Computed values

Q: What does SevenNet-0 (machine-learned potential) give for La3IrO7 in Cmcm?
A: The volume per atom is 14.8 Å^3/atom.

Q: What does EAM (force field) give for Fe4Pt2Pd2Ni in C2/m (remark: doubtful: it relaxed to a cell whose proportions differ from the given one's by over 8%)?
A: The volume per atom is 12.7 Å^3/atom.

Q: What does mBEEF give for Al4NPAs2 in I-42m?
A: The volume per atom is 18.2 Å^3/atom.

Task: estimate the MACE-MPA-0 (machine-learned potential) result for TiNiSi in F-43m.
Answer: volume per atom 14.4 Å^3/atom
Experimentally, TiNiSi (Pnma) has a volume of 13.19 Å³/atom (diffraction).

Task: estimate the LDA result for Sn6PbGeSi4 in C222.
Answer: volume per atom 28.5 Å^3/atom

Task: estimate the r²SCAN result for NdTiGe in P4/nmm (remark: doubtful).
Answer: volume per atom 22.8 Å^3/atom
When NdTiGe (P4/nmm) is measured, the volume is 22.06 Å³/atom (diffraction).

Task: estimate the r²SCAN result for HfNiP in Pnma.
Answer: volume per atom 13.7 Å^3/atom

Q: What does HSE give for KVN2 in I41/amd?
A: The volume per atom is 17.1 Å^3/atom.

Q: What does PET-OMat-S (machine-learned potential) give for Sc3SiTe2 in C2/m?
A: The volume per atom is 24.0 Å^3/atom.

Task: estimate the PET-MAD-S 1.6 (machine-learned potential) result for TaWMo4Al2 in R-3m.
Answer: volume per atom 15.7 Å^3/atom

Task: estimate the MACE-MPA-0 (machine-learned potential) result for Ti4SnN2O in Amm2.
Answer: volume per atom 11.9 Å^3/atom

Task: estimate the r2SCAN+rVV10 result for Cs2HOCl in P21/m.
Answer: volume per atom 27.3 Å^3/atom

Q: What does r²SCAN give for NiCuZnAl in F-43m?
A: The volume per atom is 12.1 Å^3/atom.

Q: What does HSE give for Mg2Zn3Te5 in I-4m2?
A: The volume per atom is 30.9 Å^3/atom.

Q: What does PET-OMat-S (machine-learned potential) give for Rh3Pd in P4/mmm?
A: The volume per atom is 14.4 Å^3/atom.

Task: estimate the GGA-PBEsol result for CaNd2Ni4Ga2 in C2/m.
Answer: volume per atom 18.0 Å^3/atom

Task: estimate the HSE06+D3 result for Hf3Pt2Se10 in C2/m.
Answer: volume per atom 24.4 Å^3/atom

Task: estimate the SevenNet-0 (machine-learned potential) result for MgLaIrGe2 in I-4m2.
Answer: volume per atom 20.0 Å^3/atom

Task: estimate the r2SCAN+D3(BJ) result for TaMoS2Se2 in Pmc21.
Answer: volume per atom 20.2 Å^3/atom

Q: What does r²SCAN give for Co3PtAl4 in Im-3m?
A: The volume per atom is 12.3 Å^3/atom.

Q: What does r²SCAN give for KAu3Sn3 in Pmmn?
A: The volume per atom is 24.3 Å^3/atom.
Experiment gives it a volume of 23.64 Å³/atom (293 K, diffraction).

Q: What does HSE give for Bi2Se2Te in Immm?
A: The volume per atom is 34.5 Å^3/atom.
In experiments on Bi2Se2Te (R-3m), the volume is 29.43 Å³/atom (diffraction).

Q: What does r²SCAN give for Ba3Au2Ge4 in C2/m?
A: The volume per atom is 28.2 Å^3/atom.

Q: What does r²SCAN give for CaPd2Sn in Pmmn?
A: The volume per atom is 21.3 Å^3/atom.

Task: estimate the HSE06+D3 result for Sb6Se6Te2S in Cm.
Answer: volume per atom 28.0 Å^3/atom

Q: What does GGA-PBEsol give for hexagonal La2O2S in P-3m1?
A: The volume per atom is 19.2 Å^3/atom.
Measurements on it find a volume of 19.70 Å³/atom (diffraction).

Task: estimate the LDA result for TiSn2S6 in P-31m.
Answer: volume per atom 20.4 Å^3/atom

Task: estimate the r²SCAN result for FePd6Hg in P4/mmm.
Answer: volume per atom 15.3 Å^3/atom

Q: What does GGA-PBEsol give for CdAl4As4Se in R3m?
A: The volume per atom is 23.7 Å^3/atom.

Q: What does SevenNet-0 (machine-learned potential) give for V5Pd in C2/m?
A: The volume per atom is 13.9 Å^3/atom.

Q: What does GGA-PBEsol give for Co2Ni3PtSi6 in Pm?
A: The volume per atom is 11.7 Å^3/atom.

Task: estimate the SevenNet-0 (machine-learned potential) result for Cd2ZnSSe2 in Cmc21.
Answer: volume per atom 26.4 Å^3/atom